{"compound": "B1 AlN", "system": "uniaxially strained by -0.8% along [111]", "measured": "unstrained AlN (P63mc): volume = 10.43 Å³/atom (diffraction)", "method": "LDA", "volume [Å³/atom]": 8.1}